First-principles data

Within PET-OMAD-S (machine-learned potential), GaNbPt [F-43m] (+2% strain applied along the [001] axis) is found to have a cell volume per atom of 18.1 Å³/atom.
Within DFT-HSE06, Co3Ir5Nb4 [P2/m] (remark: doubtful) is found to have a ΔEf of -0.36 eV atom⁻¹.
AsTe2 [C2/m] was studied in DFT (LDA), where its cell volume per atom equals 28.1 Å³/atom.
Within DFT-r2SCAN, PdCu [R-3m] is found to have a cell volume per atom of 13.2 Å³/atom. When PdCu (Pm-3m) is measured, the volume is 13.34 Å³/atom (diffraction).
BIn3N4 [P-43m] was studied in DFT-PBEsol (remark: without LO-TO splitting), where its ω_max(Γ) equals 685 cm-1.
Within DFT-HSE06, Hf2GeN [P63/mmc] (+2.4% biaxial strain in the (0001) plane) (remark: without LO-TO splitting) is found to have an ω_max(Γ) of 511 cm-1.
FeLu2Mn3 [R-3m] was studied in DFT-PBEsol, where its calculated energy gap equals 0.00 eV.
AlAs2B [P-4m2] ((100) biaxial strain, ε = -1%) was studied in rMGGAC, where its calculated minimum direct energy gap equals 1.111 eV.
ordered Cs0.25Rb0.75Cl2 [Cm] was studied in DFT-PBEsol (remark: doubtful), where its conduction-band effective mass equals 1.50 m0.
ZrSiO4 (zirconium(IV) silicate) [I-4] (with the lattice vectors of TiSiO4) was studied in DD-r2SCANH, where its calculated minimum direct energy gap equals 8.997 eV.
Within DFT-PBEsol, AgF6Fr2Ga [Fm-3m] ((111) biaxial strain, ε = +1.5%) is found to have a lowest optical phonon frequency at Γ (imaginary shown as negative) of 55.12 cm-1.
N2Ti3Zn [P63/mmc] was studied in DFT-r2SCAN, where its bulk resistivity at room temperature equals 51.1 μΩ cm.
CuGaI4 [I-4] was studied in CHGNet 0.3.0+D3(BJ) (machine-learned potential) (remark: doubtful: it relaxed to a cell whose proportions differ from the given one's by over 8%), where its lowest optical phonon frequency at Γ (imaginary shown as negative) equals 28.10 cm-1.
La4N3 [I4/mmm] was studied in DFT-PBEsol, where its density of electronic states g(E) within roughly 0.2 eV on either side of the Fermi level equals 0.460 states/eV per atom, its shear modulus (VRH average) equals 57.53 GPa, its VRH-averaged elastic modulus E equals 144.2 GPa, its elastic stiffness coefficient c11 equals 187.9 GPa, its elastic stiffness coefficient c12 equals 53.56 GPa and its elastic stiffness coefficient c13 equals 51.45 GPa.
RuRhAl2 [Fm-3m] (on the lattice of RuNiAl2) was studied in DFT (LDA), where its density of electronic states g(E) within roughly 0.2 eV on either side of the Fermi level equals 0.268 states/eV per atom and its avg. Fermi velocity vF equals 8.539 10⁵ m/s.
BPt6Y2 [Fm-3m] was studied in SevenNet-l3i5 (machine-learned potential) (remark: doubtful: the cell is unstable against strain in DFT), where its shear modulus (VRH average) equals 31.11 GPa, its VRH-averaged elastic modulus E equals 88.25 GPa, its elastic stiffness coefficient c11 equals 237.9 GPa, its elastic stiffness coefficient c12 equals 150.9 GPa, its elastic stiffness coefficient c44 equals 24.80 GPa and its ν (Hill average) equals 0.418.
CdPbSe4Sn2 [C2/m] ((010) biaxial strain, ε = -1.5%) was studied in DFT-r2SCAN, where its lowest optical phonon frequency at Γ (imaginary shown as negative) equals 16.15 cm-1.
Ag2Cu3Pt [P-3m1] was studied in MACE-MPA-0 (machine-learned potential), where its elastic stiffness coefficient c44 equals 37.71 GPa, its ν (Hill average) equals 0.344, its vL (polycrystal) equals 4.060 km s⁻¹, its polycrystalline shear wave velocity equals 1.981 km s⁻¹ and its ΘD (elastic) equals 270.1 K.
AlAs2Ga3P2 [P3m1] (+2.4% strain applied along the [1-100] axis) was studied in optB88-vdW, where its strain-induced change in total energy equals 4.515 meV atom⁻¹ and its uniaxial tensile stress (negative in compression) equals 2.789 GPa.
Within PET-OMat-S (machine-learned potential), CuAl2PSe2 [I-4m2] is found to have a lowest optical phonon frequency at Γ (imaginary shown as negative) of 67.39 cm-1, a mean κ_lat (T = 300 K) of 6.661 W/m·K, a lattice thermal conductivity perpendicular to the c axis at 300 K of 8.108 W/m·K and a directionally averaged lattice thermal conductivity at 300 K without isotope scattering of 6.759 W/m·K.
La2MgZnN [P4/mmm] (at 1.5 GPa) was studied in DFT-HSE06, where its density of electronic states g(E) within roughly 0.2 eV on either side of the Fermi level equals 0.559 states/eV per atom.
Ga2Ir3Zn [P4/mmm] was studied in DFT-PBEsol (remark: without LO-TO splitting), where its ω_max(Γ) equals 254 cm-1.
AsBaSb [Amm2] (at 3 gigapascals) was studied in PET-MAD-S 1.6 (machine-learned potential), where its cell volume per atom equals 30.3 Å³/atom.
Within HSE03, GeSc2Te4 [R3m] is found to have a calculated energy gap of 0.00 eV.